Calculated properties

With r2SCAN+rVV10, we obtain for Ba2TiO4 in I4/mmm an energy of formation of -3.35 eV/atom. In the lab, Ba2TiO4 (P21/c) shows a formation enthalpy of -2243 kJ/mol. With r²SCAN, we obtain for monoclinic C2CaLiN in C2/m, monoclinic a theoretical least direct gap of 2.90 eV. Calculations on rhombohedral CCl2Ta2 in R-3m, rhombohedral with r2SCAN+rVV10 yield an energy of formation of -1.06 eV/atom. With HSEsol, we obtain for Sr2AsI in R-3m a theoretical band gap of 2.06 eV.